ScAlN2 (space group P-6m2) by DFT-LDA -> lowest optical phonon at the zone centre (negative if imaginary) -51.58 cm⁻¹, mean electronic relative permittivity 6.261
GaIn2AlO6 (space group R3) by DFT (PBEsol) -> bulk modulus 194 GPa
Ge2InSbTe5 (space group P3m1), +1.6% uniaxial strain along [1-100], other dimensions held by rev-vdW-DF2 -> calculated band gap 0.00 eV
LaYGa2O6 (space group P4/mmm) by DFT (PBEsol) -> formation energy -2.67 eV per atom
B20 cobalt monosilicide by r2SCAN meta-GGA -> longitudinal speed of sound in a polycrystal 7.868 km/s, transverse speed of sound in a polycrystal 4.404 km/s, elastic Debye temperature 666.0 K [experiment: Debye temperature = 625 K (B20, from elastic constants)]
Hf3Ge3N8 (space group Imm2) by DFT (PBEsol) -> volume 11.9 Å³ per atom
Cd4HgTe5 (space group R3m) by DFT (PBEsol) -> volume 34.3 Å³ per atom
ZnN2H4S (space group P21) by DFT (PBEsol) -> mean electron effective mass 0.63 electron masses
Ru2Ni (space group P4/nmm), -1% biaxial strain in the (100) plane by r2SCAN meta-GGA -> volume 12.5 Å³ per atom
TaW6N7 (space group R-3) by optB88-vdW (remark: doubtful: it includes the strain energy of another functional's geometry) -> formation energy -0.35 eV per atom
WSiC2 (space group P63mc), on the lattice of TiSiC2 by MACE-MPA-0 (machine-learned potential) -> lowest optical phonon at the zone centre (negative if imaginary) 66.53 cm⁻¹
cubic vacancy-ordered double perovskite rubidium hexaiodostannate by DFT (PBE) -> volume 46.6 Å³ per atom [experiment: volume = 43.36 Å³/atom (diffraction)]
AlPO4 (space group I-4), +1.2% uniaxial strain along [110] by AM05 -> mean electron effective mass 1.35 electron masses
ZrNb2C3 (space group P-3m1) by DFT (PBEsol) -> density 7.518 g/cm³, mean distance to the nearest neighbour 2.247 Å, lattice constant a 3.195 Å, lattice constant c 7.825 Å, mean distance from the Nb site to its 6 nearest neighbours 2.236 Å
rhombohedral lanthanum aluminate (space group R-3c) by GW (G0W0@PBEsol) -> calculated smallest direct gap 6.027 eV [experiment: band gap = 5.6 eV (perovskite)]
VSiCSn, 2D slab by RPBE (remark: not the ground state) -> net magnetic moment 0.97 μB per atom